DFT results

Formula	Space group	Method	Mean atomic volume [Å3/atom]	measured
Fe2Rh3Cu	P-3m1	r²SCAN	13.2	-
cubic cesium borohydride	F-43m, #216	LDA	14.8	-
monoclinic Ba6Sr2Mg	Cm, #8	PBEsol	52.1	-
YNi2Zn4	I4/mmm	r2SCAN+rVV10	14.3	-
monoclinic BiGaSe3	P21/m, #11	PET-OMAD-S (machine-learned potential)	30.2	-
orthorhombic Nb2VNi	Ama2, #40	HSE06	14.9	-
hexagonal W3Ni2Al3	P-62m, #189	SevenNet-0 (machine-learned potential)	14.5	-
orthorhombic RaMg2S3	Immm, #71	r2SCAN+D4	23.7	-
monoclinic Si2SeS	C2, #5	vdW-DF2	26.9	-
tetragonal Ba3EuH4Cl4	I4mm, #107	r²SCAN	22.2	-
Cd3Zn2S2Se3	R3m	HSE06	25.2	-
Au2LiPO4	I-4	r2SCAN+D4	12.2	-
tetragonal TiNb5Mo4Co2	I4mm, #107	PBEsol	15.4	-
tetragonal HfSnTe2	P4mm, #99	rVV10	27.5	-
monoclinic indium(I) sulfide	P21/m, #11	r²SCAN	24.7	-
cubic germanium nitride	I-43d, #220	r²SCAN	11.3	-
rhombohedral Au2Ag3	R-3m, #166	LDA	16.4	-
orthorhombic Ag2In	Pnma, #62	r²SCAN	18.9	-
hexagonal In2BiSb3	P-6m2, #187	PBEsol	27.6	-
monoclinic strontium selenite	P21/m, #11	PBEsol	15.0	volume 15.29 Å³/atom (295 K, diffraction)
trigonal CaBe2P2	P-3m1, #164	PBEsol	15.6	-
Sn5BiSb4	I4/mmm	PBEsol	28.7	-
tetragonal HfCo4As2	P42/mnm, #136	PET-OMat-S (machine-learned potential)	13.1	-
monoclinic HfZr5C3O2	Cm, #8	MACE-MPA-0 (machine-learned potential)	13.8	-